## tetragonal HgGe4S5 [I4/mmm]
r2SCAN results
average volume per atom: 20.6 Å^3/atom

## cubic Cs3Sr [Pm-3m]
PBEsol results
average volume per atom: 87.5 Å^3/atom

## C5Ge3Si2 [Cm]
GFN1-xTB (tight binding) results
average volume per atom: 12.1 Å^3/atom

## rhombohedral Ba2Ca2GdGe9 [R3m]
PBE+U results
average volume per atom: 24.3 Å^3/atom

## AgYOS [Pmm2]
PBEsol results
average volume per atom: 17.9 Å^3/atom

## monoclinic Ga3Al4P2As5 [Cm], -1% (010) biaxial strain
PBEsol results
average volume per atom: 21.8 Å^3/atom

## orthorhombic Ru3PtPdNi [Pmm2]
PBE results
average volume per atom: 13.9 Å^3/atom

## monoclinic Ta3Nb3CN5 [Cm], -0.8% (001) biaxial strain
MACE-MPA-0 (machine-learned potential) results
average volume per atom: 10.8 Å^3/atom

## tetragonal ordered AlAs0.4Sb0.6 [I-4m2]
PBE+D3(BJ) results
average volume per atom: 26.6 Å^3/atom

## K2RbBiCl6 [Fm-3m]
PBEsol results
average volume per atom: 37.1 Å^3/atom

## rocksalt ZrN [Fm-3m]
rev-vdW-DF2 results
average volume per atom: 12.0 Å^3/atom
lab value: volume = 11.99 Å³/atom (diffraction)

## orthorhombic ordered Sn0.125Si0.875 [Pmm2]
GFN1-xTB (tight binding) results
average volume per atom: 22.9 Å^3/atom

## antiferrodistortive SrTiO3
PBE results
average volume per atom: 12.2 Å^3/atom
lab value: volume = 11.84 Å³/atom (diffraction)

## δ′-NbN [P63/mmc]
PBE results
average volume per atom: 10.9 Å^3/atom
lab value: volume = 10.55 Å³/atom (diffraction)

## orthorhombic Pb3Ge5 [Pmm2]
PET-OMat-S (machine-learned potential) results
average volume per atom: 30.8 Å^3/atom

## rhombohedral BiSbTe3 [R3m], -2.25% (0001) biaxial strain
CHGNet 0.3.0+D3(BJ) (machine-learned potential) results
average volume per atom: 32.2 Å^3/atom